Computed values

Formula, Symmetry, System, measured, Method, Remark, Result
PbO, P4/nmm, -, "band gap 1.94 eV (an indirect gap, at 300 K, by optical absorption, on a single crystal)", GW (G0W0 from PBEsol), -, calculated band gap 1.90 eV
B1 RbI, -, -, band gap 6.1 eV (rocksalt), PBE0@PBE, -, calculated band gap 5.52 eV
CuCs2SbF6, P4/mmm, external pressure of 5 GPa, -, GGA-PBEsol, -, change in volume -14.18 %
Al5ZnCu3Mn3, P4mm, -, -, GGA-PBE, -, magnetic moment 0.54 μB per atom
PbF2, P4_12_12, -, PbF2 (Fm-3m): volume 17.38 Å³/atom (diffraction), LAK, -, volume 18.0 Å³ per atom
CuS, P42/mmc, -, "CuS (hexagonal, P63/mmc): density 4.6 g/cm³ (298 K)", GGA-PBEsol, -, lattice constant a 3.429 Å; lattice constant c 5.929 Å; density 4.554 g/cm³; mean distance to the nearest neighbour 2.267 Å; shortest distance from Cu to another atom 2.267 Å
ordered Ga0.625Al0.375N, Cm, uniaxial strain ε = +1% along [001], -, GGA-PBEsol, -, volume 11.1 Å³ per atom
Na3As-type Na3Sb, -, -, "band gap 1.1 eV (hexagonal, n-type photocathode)", GW (G0W0 from PBE), -, calculated smallest direct gap 1.019 eV
fcc Ir, -, external pressure of 5 GPa, -, GGA-PBE, -, density of states within about 0.2 eV of the Fermi level 0.949 states/eV per atom; mean Fermi velocity 7.691 10⁵ m/s
Hf2CN, C2/m, -, -, PET-OMat-S (machine-learned potential), -, volume 12.1 Å³ per atom
Al3In2As4Sb, R3m, -, -, GGA-PBEsol, -, lattice constant a 4.202 Å; lattice constant c 51.38 Å; density 4.642 g/cm³; mean distance to the nearest neighbour 2.509 Å; shortest distance from Al to its first shell of neighbours 2.449 Å; longest distance from Al to its first shell of neighbours 2.615 Å
PbTlBr3, Pm-3m, -, -, GW (G0W0 from PBE), -, calculated smallest direct gap 2.278 eV
C15 Co2Zr, Fd-3m, -, volume 13.89 Å³/atom (diffraction), r²SCAN, -, volume 13.3 Å³ per atom
Bi2AlTlHf, P-4m2, -, -, PET-OMAD-S (machine-learned potential), without LO-TO splitting, highest zone-center phonon 270 cm⁻¹
Zr2PbBaO6, Pmm2, -, -, LDA, -, calculated smallest direct gap 3.607 eV
SnTiBa2O6, Fm-3m, "(001) biaxial strain, ε∥ = +2.4%, ε⊥ = 0", -, WC, -, calculated band gap 2.54 eV
ordered PbSe0.75S0.25, Pm-3m, -, -, CHGNet 0.3.0 (machine-learned potential), -, volume 29.3 Å³ per atom
CdHgCs4Te2, R-3m, biaxially strained by +1% in the (0001) plane, -, HSE06@PBE, -, calculated band gap 2.27 eV
CsCl-type RbCl, -, biaxially strained by +1% in the (110) plane, -, GGA-PBEsol, -, "energy relative to the unstrained cell 0.541 meV/atom; mean in-plane stress, positive in tension 0.357 GPa"
Cd2Bi, P63/mmc, on the lattice of In2Bi, -, GGA-PBEsol, -, calculated band gap 0.00 eV
SnSi5C3Ge3, P3m1, -, -, GGA-PBEsol, -, lattice constant a 3.056 Å; lattice constant c 22.57 Å; density 4.668 g/cm³; mean distance to the nearest neighbour 2.201 Å
TaW2Mo, P2/m, +2.25% biaxial strain in the (001) plane, -, EAM (force field), -, "energy relative to the unstrained cell 22.88 meV/atom; mean in-plane stress, positive in tension 9.748 GPa"
NbW2CN2, P-6m2, -, -, revPBE, -, density of states within about 0.2 eV of the Fermi level 0.295 states/eV per atom
rhombohedral BiAlO3, R3c, started as R3c, -, MACE-MPA-0 (machine-learned potential), -, formation energy -2.23 eV per atom